At the HISS level, Pd<sub>2</sub>AuZn<sub>3</sub> in P4/mmm, no. 123 (under an applied pressure of 2.5 GPa) shows a volume of 14 Å³ per atom.
According to DFT-PBEsol, RbKSe6 in C2/m (remark: without LO-TO splitting) has a highest zone-center phonon frequency of 354 cm⁻¹.
According to DFT-PBEsol, NbRu2Al in Fm-3m (+0.5% biaxial strain in the (001) plane) has a density of states within about 0.2 eV of the Fermi level of 0.081 states/eV per atom, an energy relative to the unstrained cell of 1.033 meV/atom and a mean in-plane stress, positive in tension of 2.312 GPa.
At the DFT-HSE06 level, CuGaSeTe in I2<sub>1</sub>2<sub>1</sub>2<sub>1</sub>, no. 24 ((100) biaxial strain, ε = +2.4%) shows a computed band gap of 1.0 eV. In the lab, CuGaSeTe (I-42d) shows a band gap of 1.5 eV (film, optical transmittance and reflectance).
At the DFT-HSE06 level, ordered Ga<sub>0.4</sub>Al<sub>0.6</sub>As in Cm, no. 8 shows a computed smallest direct gap of 2.171 eV.
According to TPSS, Hf<sub>3</sub>AuAl<sub>3</sub>Si<sub>2</sub> in P-62m, no. 189 has a volume of 17 Å³ per atom.
According to DFT-PBEsol, MgPbSnSe<sub>3</sub> in P3m1, no. 156 (remark: doubtful: the gap is so narrow that the bands may be crossed or inverted) has a computed smallest direct gap of 0.119 eV.
At the DFT-PBEsol level, Si4GeSn3 in R3m shows a volume of 25 Å³ per atom.
According to DFT (LDA), BaAu<sub>2</sub>Sn<sub>2</sub> in P2<sub>1</sub>/m, no. 11 (remark: doubtful: it includes the strain energy of another functional's geometry) has a formation energy of -0.6 eV per atom.
At the DFT-PBEsol level, Pb<sub>3</sub>Ge<sub>3</sub>Si<sub>2</sub> in Pmm2, no. 25 (remark: without LO-TO splitting) shows a highest zone-center phonon frequency of 336 cm⁻¹.
According to DFT-PBEsol, Ti<sub>2</sub>Ge in P6<sub>3</sub>/mmc, no. 194 (lattice parameters set to Ti<sub>2</sub>Sn values) has a lowest optical phonon at the zone centre (negative if imaginary) of 103.7 cm⁻¹.
At the r²SCAN+rVV10 level, NiAgTe in P4/nmm shows a volume of 18 Å³ per atom.
According to DFT-PBEsol, ZrV5O3 in P31m has a volume of 11 Å³ per atom.
At the DFT-PBEsol level, M'-YTaO4 in P2/c (remark: without LO-TO splitting) shows a highest zone-center phonon frequency of 801 cm⁻¹. Experimentally, YTaO4 (P2/c) has a highest zone-centre phonon of 818 cm⁻¹ (M' (modified monoclinic), powder, Raman-active modes only, Raman spectroscopy).
At the PET-OMat-S (machine-learned potential) level, VW<sub>2</sub>NbSi<sub>8</sub> in P4/mmm, no. 123 shows a bulk modulus of 188 GPa.
According to DFT (LDA), KMg2InSe2S2 in Fmm2 has a formation energy of -1.1 eV per atom.
According to DFT-PBEsol, WVCSi in Pmm2 (remark: without LO-TO splitting) has a highest zone-center phonon frequency of 701 cm⁻¹.
At the DFT-r2SCAN level, CsRb<sub>2</sub>Ir<sub>3</sub>Se<sub>6</sub> in Cm, no. 8 (lattice parameters set to CsRb<sub>2</sub>Ir<sub>3</sub>S<sub>6</sub> values) shows a lowest optical phonon at the zone centre (negative if imaginary) of 72.59 cm⁻¹.
According to DFT-PBEsol, ScTiNi<sub>4</sub>Al<sub>2</sub> in P4/mmm, no. 123 has a resistivity at 300 K of 26 μΩ cm.
According to DFT-PBEsol, PtNiAl<sub>2</sub> in P4/mmm, no. 123 has a density of states within about 0.2 eV of the Fermi level of 0.374 states/eV per atom, a mean Fermi velocity of 7.175 10⁵ m/s, a Drude plasma energy (mean over directions) of 6.952 eV, a Drude plasma energy (in the basal plane) of 7.044 eV, a Drude plasma energy (along c) of 6.763 eV and a resistivity times mean free path, ρλ (mean over directions) of 8.350 10⁻¹⁶ Ω m².
At the SevenNet-0 (machine-learned potential) level, Mg2VTaN4 in P2/m shows a lowest optical phonon at the zone centre (negative if imaginary) of -144.8 cm⁻¹.
According to DFT-HSE06, ordered BaGa<sub>0.5</sub>Al<sub>0.5</sub> in R3m, no. 160 ((0001) biaxial strain, ε = +3%) has a volume of 43 Å³ per atom.
At the DFT-PBEsol level, PbCdSn<sub>2</sub>Te<sub>2</sub>Se<sub>2</sub> in Pmmm, no. 47 shows a highest zone-centre vibration of the computed cell of 136.2 cm⁻¹.
According to DFT-PBEsol, Y<sub>2</sub>AlInO<sub>6</sub> in Cm, no. 8 ((100) biaxial strain, ε = -3%) has a lowest optical phonon at the zone centre (negative if imaginary) of 86.48 cm⁻¹.